| Crystal | Space group | expt. | Functional | Remark | net magnetization [μ_B/atom] |
|---|---|---|---|---|---|
| LaZn4 | Cmcm | - | PBE | - | 0.00 |
| FeScF6 | Fm-3m | - | r2SCAN | - | 0.00 |
| LuPdN | P4/mmm | - | PBE | - | 0.00 |
| Rb2WSe4 | Pnma | - | HSEsol | - | 0.00 |
| Rb3Ru2O8 | R-3m | - | r2SCAN | the magnetic order is undecided | 0.23 |
| TiO2-II | Pbcn | - | r²SCANh | - | 0.00 |
| Fe5Co2Ga | P4/mmm | - | r2SCAN | - | 2.17 |
| Y8Ge3I8 | P2/m | - | r²SCAN+rVV10 | - | 0.00 |
| FeF2 | C2/m | FeF2 (amorphous): saturation moment per atom = 1.3 μB (film, approximate; saturated at high field, below 21 K, magnetization) | r²SCAN+U+rVV10 | - | 0.44 |
| LiSn | R-3 | - | r2SCAN | - | 0.00 |
| CuFeO2 | P4_12_12 | CuFeO2 (delafossite, rhombohedral, R-3m): saturation moment per atom = 1.25 μB (powder, in a saturating field, 8 K, pulsed-field magnetization) | r2SCAN | - | 0.00 |
| ThPtGe | P63mc | - | HSE06 | - | 0.00 |
| Ti3WC4 | Pm-3m | - | r2SCAN | - | 0.00 |
| ScZr2 | I4/mmm | - | PBE | - | 0.00 |
| CdZnTe2 | R3m | - | rev-vdW-DF2 | - | 0.00 |
| hexagonal ZnTe | P6_3mc | - | PBE | - | 0.00 |